First-principles data

Si3Ge7 (space group R3m, rhombohedral) | PBEsol | ρ: 4.507 g/cm³ | mean nearest-neighbor separation: 2.407 angstrom | a-axis lattice constant: 3.954 angstrom | c-axis lattice parameter: 48.40 angstrom | ⟨dNN⟩ (Si site, 4-fold coordination): 2.409 angstrom
ZrHfSr2O6 (space group P4mm, tetragonal) | SevenNet-0 (machine-learned potential) | elastic tensor component C44: 42.58 GPa | Hill-averaged Poisson ratio: 0.303 | longitudinal sound speed in the polycrystalline material: 6.194 km/s | transverse sound velocity vt of the polycrystalline aggregate: 3.293 km/s | Debye temperature ΘD from the average sound velocity: 448.6 K
Tl3SbS3 (space group R3m) | r2SCAN | reciprocal of the direction-averaged inverse hole effective mass: 0.383 mₑ [measured: hole mass 0.88 m_e (heavy holes, 10 K, from exciton line shapes in wavelength-modulated reflection)]
Zr2SeTe3 (space group P3m1, trigonal), +4.5% shear strain between [11-20] and [0001] | PBE | calculated band-gap energy: 0.00 eV
MnWO4 (space group Cmmm, orthorhombic) | PW91 | net magnetic moment μ: 0.70 Bohr magnetons per atom
HfTaC2 (space group C2/m, monoclinic) | PET-MAD-S 1.6 (machine-learned potential) | K0: 237 GPa
Zn2SSe (space group F-43m) | PBE | atomic volume: 21.8 A^3/atom
Fe2Sr2OS2F2 (space group I4/mmm, tetragonal), no spin | LAK | D(E) averaged from about 0.2 eV below to about 0.2 eV above EF: 0.322 states/eV per atom
MgCd2O3 (space group P-3m1), +2% biaxial strain in the (0001) plane | PBEsol | elastic strain energy: 6.526 meV/atom | ⟨σ∥⟩ (tension positive): 4.457 GPa
PbBaF4 (space group R-3m, rhombohedral) | PBE | calculated band-gap energy: 4.67 eV
Ga3Ti2Hf3 (space group P6_3/mcm, hexagonal), -1.6% biaxial strain in the (0001) plane | PBEsol | strain perpendicular to the (0001) plane: 0.842 %
CuPtV2Sc2 (space group P4/mmm, tetragonal), at 12 GPa | PBEsol | D(E) averaged from about 0.2 eV below to about 0.2 eV above EF: 0.869 states/eV per atom
TaWN2 (space group P-6) | PBEsol | atomic volume: 11.0 A^3/atom
WTi4C2N3 (space group R3m, rhombohedral) | LDA | ΔHf: -1.61 eV atom⁻¹
HfTiO4 (hafnium titanate) (space group I-4m2, tetragonal), +2.4% biaxial strain in the (001) plane, other dimensions held | r2SCAN | elastic strain energy: 20.54 meV/atom | ⟨σ∥⟩ (tension positive): 10.30 GPa
Al2GaScN4 (space group Pm, monoclinic) | MACE-MPA-0 (machine-learned potential) (remark: without LO-TO splitting) | highest phonon wavenumber at q = 0 (without LO–TO splitting): 669 cm⁻¹